Simulation summary

At the r²SCAN level, Fe6C (space group C2/m, No. 12) shows a formation energy of 0.10 eV per atom. According to r²SCAN, CoScLu2C4 (space group Immm, No. 71) has a density of 8.76 g/cm³, an energy above competing phases of 34 meV/atom, a cohesive energy of 6.43 eV/atom and a states at Fermi level of 0.39 per eV per atom. At the GGA-PBE level, Cu8BaP4 (space group I4/m, No. 87) shows a magnetic moment of 0.00 μB per atom. At the the Bethe-Salpeter equation (on r2SCAN's bands) level, TlCd2BaSb3 (space group Imm2, No. 44) (gap: HSE06) shows a binding energy of the lowest singlet exciton by the Bethe-Salpeter equation of 0.036 eV. At the the free ion's multiplets level, NpLa4N5 (space group I4/mmm, No. 139) shows a free f ion's effective moment at 300 K of 3.8 μB. At the r²SCAN level, VTiLa2O6 (space group R-3, No. 148) shows a lead of parallel spins over the best other order of -41 meV per magnetic atom. At the r²SCAN level, Ni3SrO6 (space group Cmcm, No. 63) shows a volume of 12.2 Å³ per atom. According to r²SCAN, VAgLiO4 (space group I2_12_12_1, No. 24) (remark: the magnetic order is undecided) has a magnetic moment of 0.14 μB per atom. At the the learned potential PET-MAD, at its own relaxed structure and not DFT's level, Cs4SbBr (space group I4_1/amd, No. 141) shows a volume in a learned potential, at its own relaxed structure of 59.79 Å³ per atom, a formation energy in a learned potential, at its own relaxed structures of -1.011 eV per atom and an energy above rivals in a learned potential, at its own relaxed structures of 23 meV per atom. According to r2SCAN+rVV10, NaCu2InI6 (space group C2) has a volume of 33.6 Å³ per atom. At the r2SCAN+rVV10 level, Ca2(CN2)I2 (space group C2/m) shows a density of 3.50 g/cm³, an energy above competing phases of 13 meV/atom and a cohesive energy of 4.90 eV/atom. At the HSE06 level, Cs2TeI5Br (space group I4mm, No. 107) shows a computed least direct gap of 2.23 eV. According to GGA-PBE, KBrO3 (space group R3m, No. 160) has a formation energy of -0.62 eV per atom. Experimentally, it has a formation enthalpy of -86.1 kcal/mol (298 K). At the HSE06 level, Y2Ca2Te5 (space group R-3m, No. 166) shows a computed band gap of 1.76 eV. At the r2SCAN+rVV10 with independent particles and HSE06's gap, at long wavelengths level, Cs2O (space group P2_1/c, No. 14) (gap: HSE06, wavelength: 405, thickness: 500) shows a long-wave refractive index by independent particles of 2.02 and a long-wave birefringence by independent particles of 0.153. At the r2SCAN+U level, Zn2Fe2O5 (space group P63/mmc) shows a net moment per magnetic atom with spins free to turn of 0.00 μB. At the HSE06 level, CoLiO2 (space group C2, No. 5) shows a computed band gap of 1.68 eV. At the r2SCAN+rVV10 level, LaSrBaI7 (space group C2/m, No. 12) shows a density of 2.84 g/cm³ and a cohesive energy of 3.69 eV/atom. According to r2SCAN+U+rVV10, CrFeRb2Br6 (space group P2/m, No. 10) has a volume of 29.2 Å³ per atom. At the r2SCAN+rVV10 level, Ba2Ge (space group Pnma) shows a formation energy of -0.66 eV per atom. At the GGA-PBE level, PdScLi2 (space group F-43m, No. 216) shows a volume of 16.9 Å³ per atom. According to r²SCAN, Pb3CsO6 (space group Cm, No. 8) has a formation energy of -1.09 eV per atom. According to r2SCAN+U, ZnTiF6 (space group R-3) has a volume of 12.9 Å³ per atom. According to r²SCAN, Co4La2Ba2O11 (space group Cmmm, No. 65) has a volume of 12.7 Å³ per atom. At the r²SCAN level, Cu2B2O5 (space group P-1, No. 2) shows a formation energy of -1.70 eV per atom. At the r²SCAN level, 1H-AlCaSi (space group P-6m2, No. 187) shows a density of 2.36 g/cm³, a cohesive energy of 3.89 eV/atom and a states at Fermi level of 0.32 per eV per atom. According to r²SCAN, Fe3Mn6Se10 (space group C222, No. 21) has a formation energy of -0.69 eV per atom. According to r²SCAN, NiIrZnAl (space group R-3m) has a bulk modulus of 203 GPa. According to r²SCAN, HgMnSe4C4N4 (space group I-4, No. 82) has a computed band gap of 2.43 eV. At the r²SCAN level, PdAsS (space group P2_13, No. 198) shows a volume of 17.9 Å³ per atom. Experimentally, it has a volume of 17.56 Å³/atom (diffraction). According to r²SCAN, CsAuGa (space group Cmce) has a formation energy of -0.13 eV per atom. According to r²SCAN, KMnO2 (space group C2/m) has a formation energy of -1.89 eV per atom.